First-principles data

Ga2AsSb (R3m), +3% uniaxial strain along [0001] / DFT (PBEsol) / volume: 26 Å³/atom
chalcopyrite copper gallium diselenide, +3% biaxial strain in the (001) plane / r2SCAN+D3(BJ) / volume: 22 Å³/atom; vs observed: unstrained CuGaSe2 (I-42d): volume 21.76 Å³/atom (293 K, diffraction)
ordered Sn0.5Ge0.25Si0.25O2 (#82) / DFT (PBE) / volume: 10 Å³/atom
CaCu5-type YCu5, -0.5% biaxial strain in the (0001) plane / DFT (r2SCAN) / volume: 15 Å³/atom; vs observed: unstrained YCu5 (P6/mmm): volume 14.81 Å³/atom (diffraction)
Ba2Sr2MoRuO8 (#38), -2% biaxial strain in the (001) plane / DFT (PBE) / volume: 14 Å³/atom
Sr2ZrSnO6 (strontium zirconium tin oxide) (#127) / SevenNet-l3i5 (machine-learned potential) / volume: 14 Å³/atom
Pb2GaTaN4 (lead gallium tantalum nitride) (#99), at 9 GPa / CHGNet 0.3.0 (machine-learned potential) / volume: 14 Å³/atom
ordered Hf0.25Zr0.75O2 (#25) / DFT (r2SCAN) / volume: 21 Å³/atom